First-principles data

According to GGA-PBE, cubic perovskite RbZnF3 (space group Pm-3m) has a calculated Eg of 3.68 eV. At the r²SCAN level, Pd2MnNiO4 (space group C2/m) (remark: doubtful: it includes the strain energy of another functional's geometry) shows an enthalpy of formation of -1.22 eV/atom. According to r²SCAN, thorium(IV) oxide (space group Fm-3m) ((001)-plane biaxial strain: -2%) has a cell volume per atom of 14.3 Å3/atom. As measured, unstrained ThO2 (Fm-3m) has a volume of 14.57 Å³/atom (diffraction). At the HSE06 level, KCuH2O2 (space group C2) shows a calculated minimum direct band gap of 4.517 eV. According to PET-OMat-S (machine-learned potential), PbS2O5 (space group P21/c) ((001)-plane biaxial strain: +3%) has a cell volume per atom of 18.4 Å3/atom. At the HSE06 level, a freestanding sheet of indium(II) telluride (in the InSe lattice) shows an electron affinity of 3.48 eV. According to optB88-vdW, CaFCl (space group P4/nmm) ((001)-plane biaxial strain: +0.75%) has a ΔE vs. the undeformed cell of 0.553 meV atom⁻¹ and an average in-plane stress (tensile positive) of 0.656 GPa. At the GGA-PBE level, ordered Hf0.25Zr0.75O2 (space group I-42m) ((110)-plane biaxial strain: -1.6%) shows an electron effective mass m* of 0.82 m_0. According to AM05+U, Pb2ZrTiO6 (space group Pmm2) has a calculated minimum direct band gap of 2.595 eV. At the PBE+U level, Ni3Ta2O8 (space group P-1) shows a cell volume per atom of 11.1 Å3/atom. At the GGA-PBE level, PbHgSSe (space group Pmm2) shows a calculated density of 7.626 g/cc, an average nearest-neighbour interatomic distance of 2.742 Å, an a of 4.414 Å, a length of lattice vector b of 5.801 Å, a lattice parameter c of 4.412 Å and a ⟨d⟩ from the Hg site to its 2 NNs of 2.533 Å. At the GGA-PBEsol level, Ag2CuSn (space group P3m1) (external pressure of 8 GPa) shows an average DOS within approximately ±0.4 eV of the Fermi level of 0.325 states/eV per atom. According to r²SCAN+rVV10, SnPtS4 (space group P-3m1) (+2% biaxial strain in the (0001) plane, other dimensions held) has an electron effective mass m* of 0.46 m_0. According to rigid-ion Morse (force field), cubic strontium tin oxide (+2% [111] uniaxial strain) has a cell volume per atom of 13.6 Å3/atom. Experiment gives unstrained SrSnO3 (Pnma) a volume of 13.13 Å³/atom (diffraction). At the LDA level, a freestanding sheet of MnPTe3 shows a calculated Eg of 0.00 eV. At the GGA-PBE level, ScCu2GaO4 (space group P-3m1) (in the ScCu2InO4 lattice) shows an average nearest-neighbour interatomic distance of 1.949 Å and a ⟨d⟩ from the Ga site to its 6 NNs of 2.138 Å. According to rev-vdW-DF2, YGe2InTe5 (space group P3m1) ((0001)-plane biaxial strain: -3%, cell clamped out of plane) has a ΔE vs. the undeformed cell of 17.76 meV atom⁻¹ and an average in-plane stress (tensile positive) of -3.262 GPa. According to HSE06+D3(BJ), Na2CuCl3 (space group P-3m1) has a calculated Eg of 3.66 eV. According to r²SCAN, tetragonal barium metatitanate ((110)-plane biaxial strain: -2.4%) has a calculated Eg of 2.23 eV. As measured, unstrained BaTiO3 (tetragonal, P4mm) has a band gap of 3.3 eV. According to PET-OMat-S (machine-learned potential), famatinite-type Cu3AsSe4 has a cell volume per atom of 22.1 Å3/atom. At the PBE+D3(BJ) level, AgInBi (space group Imm2) (+1% [010] uniaxial strain) (remark: doubtful) shows a ΔE vs. the undeformed cell of 0.222 meV atom⁻¹. At the r²SCAN level, ordered Ta0.5Nb0.5As0.5P0.5 (space group Imm2) shows a maximum distance from Ta to its first-shell neighbors of 2.605 Å. At the PET-MAD-S 1.6 (machine-learned potential) level, La4TeS3O4 (space group Cm) (-0.5% biaxial strain in the (100) plane) shows a cell volume per atom of 20.3 Å3/atom. According to GGA-PBEsol, a freestanding sheet of niobium(IV) sulfide (uniaxial ΔL/L0 = -3% along the in-plane direction orthogonal to a shortest lattice vector) has an average DOS within approximately ±0.2 eV of the Fermi level of 0.805 states/eV per atom, a ΔE vs. the undeformed cell of 8.092 meV atom⁻¹ and a uniaxial stress (tension positive) of -2.802 N/m.